How well do first-principles methods describe K4Nb6O17 (Pna21)?

Volume. Measurements give 15.55 Å³/atom (diffraction). Calculations give 15.21 Å³/atom with HSEsol, 15.59 Å³/atom with PBE+D3, 15.58 Å³/atom with r2SCAN, 15.49 Å³/atom with vdW-DF3-opt2, 16.1 Å³/atom with PBE, 16.61 Å³/atom with BLYP, 15.46 Å³/atom with PBEsol, 15.64 Å³/atom with PBE0, 15.59 Å³/atom with MS2, 15.68 Å³/atom with revPBE+D3, 14.8 Å³/atom with LDA, 15.62 Å³/atom with optB88-vdW, 15.48 Å³/atom with r2SCANh and 15.65 Å³/atom with HSE06.

Band gap. Measurements give 3.3 eV (layered photocatalyst). Calculations give 2.78 eV with rVV10, 2.92 eV with LDA, 2.88 eV with PBEsol, 3.32 eV with r2SCAN+D4, 3.30 eV with r2SCAN, 4.39 eV with HSE06, 2.91 eV with revPBE+D3, 3.79 eV with TASK, on the r2SCAN structure, 3.31 eV with r2SCAN with spin-orbit coupling, on the r2SCAN structure, 4.17 eV with r2SCANh, 3.42 eV with LAK, on the r2SCAN structure, 5.15 eV with PBE0, 2.83 eV with PBE and 4.56 eV with PBEsol-1/2, on the r2SCAN structure.